Computed values

Crystal & Symmetry & Case & Functional & Remark & Highest Γ-point phonon frequency [cm⁻¹] & measured \\
\hline
InGaAl2N4 & P-42m, No. 111 & (110)-plane biaxial strain: +2.4% & PBEsol & without LO-TO splitting & 644 & - \\
dicalcium cuprate & No. 71 & -1% (100) biaxial strain & r2SCAN & without LO-TO splitting & 696 & unstrained Ca2CuO3 (Immm): highest zone-centre phonon = 670 cm⁻¹ (powder, FTIR transmission) \\
Nb$_8$Ni$_3$Ru intermetallic & No. 12 & -1% (001) biaxial strain & PET-OMAD-S (machine-learned potential) & without LO-TO splitting & 252 & - \\
HfPtCu$_2$ intermetallic & No. 123 & - & PBEsol & without LO-TO splitting & 189 & - \\
L21 ScCu$_2$In & - & +1% (001) biaxial strain & r2SCAN & without LO-TO splitting & 237 & - \\
cesium sodium zinc phosphide CsNaZn$_2$P$_2$ & No. 164 & - & PET-OMat-S (machine-learned potential) & without LO-TO splitting & 307 & - \\
Ca$_2$MgNSb & No. 123 & - & PBEsol & without LO-TO splitting & 448 & - \\
PbSn$_4$SeTe$_4$ & No. 107 & +3% (100) biaxial strain & PBEsol & without LO-TO splitting & 131 & - \\
Ca$_2$ScO$_3$Cl & No. 129 & - & PBEsol & without LO-TO splitting & 695 & - \\
magnesium zinc telluride Mg$_2$Zn$_5$Te$_7$ & No. 160 & - & r2SCAN & without LO-TO splitting & 294 & - \\
Cd$_3$PFI$_2$ & No. 6 & - & HSE06 & without LO-TO splitting & 338 & - \\
Al$_3$B$_2$As$_5$ & No. 160 & +1.2% (10$\bar{1}$0) biaxial strain & HSE06 & without LO-TO splitting & 664 & - \\
magnesium bismuth oxide MgBiO$_3$ & No. 148 & -1% (10$\bar{1}$0) biaxial strain & HSE06 & without LO-TO splitting & 638 & - \\
W$_3$Mo intermetallic & No. 65 & lattice parameters set to W$_3$Cr values & r2SCAN & without LO-TO splitting & 284 & - \\
In$_3$Al$_2$P$_2$As$_3$ & No. 160 & - & LDA & without LO-TO splitting & 435 & - \\
zirconium tantalum nitride ZrTa$_2$N & No. 129 & - & HSE06 & without LO-TO splitting & 579 & - \\
MnPt$_8$ intermetallic & No. 139 & - & r2SCAN & without LO-TO splitting & 214 & - \\
4H-SnS2 & P63mc & at 2 GPa & rev-vdW-DF2 & without LO-TO splitting & 350 & SnS2 (P-3m1) at ambient pressure: highest zone-centre phonon = 339 cm⁻¹ (single crystal, room-temperature far-infrared reflectivity) \\
molybdenum monophosphide & No. 187 & shear strain of +1.5% between the [0001] and [11$\bar{2}$0] directions & r2SCAN & without LO-TO splitting & 418 & unstrained MoP (P-6m2): highest zone-centre phonon = 409 cm⁻¹ (single crystal, Raman at room temperature) \\
Ruddlesden-Popper Sr$_2$MnO$_4$ & - & +1.2% (100) biaxial strain & SevenNet-l3i5 (machine-learned potential) & not the ground state; without LO-TO splitting & 469 & - \\
Sc$_2$SiTe & No. 166 & biaxially strained by +2% in the (10$\bar{1}$0) plane, cell otherwise fixed & PBEsol & without LO-TO splitting & 310 & - \\
cadmium mercury selenide CdHg$_4$Se$_5$ & No. 44 & - & PBEsol & without LO-TO splitting & 183 & - \\
TiSi3C4 & P-4m2 & - & PBEsol & without LO-TO splitting & 854 & - \\
chalcopyrite magnesium germanium diarsenide & - & - & PBEsol & without LO-TO splitting & 288 & - \\